When cubic Ga4P3Bi in P-43m is calculated with PBEsol+D3(BJ), the calculated E_g is 0.0 eV.
We ran PBEsol0 on cubic MgScIrSn in F-43m and found that its calculated E_g is 1.7 eV.
When orthorhombic GaAl2P2Sb in Imm2 (lattice fixed to that of GaAl2P2As) is calculated with LDA, the calculated E_g is 0.7 eV.
We ran GW (G₀W₀@r2SCAN) on In3Al2As5 in R3m and found that its calculated E_g is 1.1 eV.
When AgBO2 in I-42d is calculated with HSE06, the calculated E_g is 2.9 eV.
When TiMo3Ga2C2 in P3m1 is calculated with WC, the calculated E_g is 0.0 eV.
When rhombohedral potassium dichloroiodate(I) in R-3m (lattice fixed to that of RbICl2) is calculated with rSCAN, the calculated E_g is 2.5 eV.
When rhombohedral Ga7P4Sb3 in R3m is calculated with N12-SX, the calculated E_g is 0.4 eV.
When Ni2AlSi in Fm-3m (on the lattice of Ru2AlSi) is calculated with PBEsol+DMFT, the calculated E_g is 0.0 eV.
When 3R-niobium(IV) selenide is calculated with HSEsol, the calculated E_g is 0.0 eV. In experiments on NbSe2 (P63/mmc), the band gap is 0 eV (a metal, no gap).
We ran r2SCAN on orthorhombic Ga3BNSb3 in Amm2 (lattice fixed to that of Ga3BNAs3) and found that its calculated E_g is 0.0 eV.
We ran LDA on rhombohedral trithorium tetranitride in R-3m and found that its calculated E_g is 1.3 eV. In the lab, it shows a band gap of 1.7 eV.